Computed values

When a neutral Ga-on-B antisite in a sheet of GaBNP (32-atom cell) is calculated with PBEsol, the electron affinity (EA) is 4.09 eV.
When a 2D form of zirconium titanium tin sulfide (ZrTiSnS$_6$) in No. 146 (layer count 2) is calculated with rVV10 (remark: doubtful: the cells may differ in a second way, such as a distortion that only some of them made, so their differences needn't come from the stated change), the electron affinity (EA) is 6.09 eV.
When a thin (11-20)-oriented layer of BaCdOS (approximately 8 Å thick, indexed in the ordered unit cell, with Pb on the outermost Ba sites) is calculated with HSE06, the electron affinity (EA) is 2.63 eV.
We ran PBEsol on Mo on the W site (Mo$_\text{W}$) (6-fold site) in a sheet of WSTe (1 in every 12 substituted) and found that its electron affinity (EA) is 3.72 eV.
We ran LDA on the (100) surface of SrS3 in P-421m (13.3 Å film) and found that its electron affinity (EA) is 4.04 eV.
We ran HSE06 on the (10-10) facet of NaSrBi intermetallic in No. 189 (14.4-Å-thick slab) and found that its electron affinity (EA) is 2.51 eV.
When a 2D form of BaSbSe$_2$F in No. 14 (layer count 2) is calculated with PBEsol+D3(BJ), the electron affinity (EA) is 4.41 eV.
We ran HSE06 on the (110) facet of ytterbium(II) bromide in No. 58 (9.3-Å-thick slab) (remark: 4f levels left out) and found that its electron affinity (EA) is 2.69 eV.
When the (11-20) facet of ruthenium thallium fluoride (RuTlF$_6$) in No. 166 (3.8-Å-thick slab) is calculated with optPBE-vdW, the electron affinity (EA) is 6.69 eV.
We ran r²SCAN+rVV10 on a 2D form of zirconium diselenide in No. 186 (layer count 3) (remark: doubtful) and found that its electron affinity (EA) is 5.29 eV. Experiment gives ZrSe2 (P-3m1) an electron affinity of 5.02 eV ((001) face, photoemission threshold minus known band gap).
When the (010) facet of WSi$_3$C$_4$ in No. 8 (4.6-Å-thick slab) is calculated with PBEsol, the electron affinity (EA) is 4.86 eV.
We ran r2SCAN on a thin (100)-oriented layer of CsHSe (approximately 10 Å thick, indexed in the ordered unit cell, with Na on the outermost Cs sites) and found that its electron affinity (EA) is 2.12 eV.